First-principles data

Hf$_2$KO$_6$Pb (space group C2/c)
functional: MACE-MPA-0 (machine-learned potential)
bulk modulus B: 44 GPa

C4H10Se (space group P1), +1% biaxial strain in the (010) plane
functional: DD-r2SCANH
theoretical minimum direct band gap: 6.618 eV

NiAs-type TiTe (space group P63/mmc)
functional: r2SCAN meta-GGA
V/N: 21.3 Å³ per atom
observed: volume 20.34 Å³/atom (diffraction)

AgF$_6$Rb (space group R$\bar{3}$)
functional: DFT-LDA
remark: doubtful: it includes the strain energy of another functional's geometry
ΔE$_f$: -1.50 eV/atom

HfCu5Au4 (space group C2/m)
functional: r2SCAN meta-GGA
electronic density of states near the Fermi level (within about 0.2 eV): 0.313 states/eV per atom

CaLa2ZrO6 (space group R3)
functional: GAM
remark: doubtful
orientationally averaged effective hole mass (harmonic average): 2.590 m0

YCrFeCoC (space group Pmmm), -1.5% biaxial strain in the (001) plane
functional: DFT (PBEsol)
electronic density of states near the Fermi level (within about 0.2 eV): 0.869 states/eV per atom
spin polarization near the Fermi level: -15.24 %
max. atomic spin moment m$_s$: 1.195 μ_B
E(ε) − E(0): 5.851 meV/atom
average in-plane stress (tensile positive): -5.778 GPa

Cl$_5$MnSc (space group C2/c)
functional: HSE06 hybrid DFT
magnetic moment per atom: 0.71 μB/atom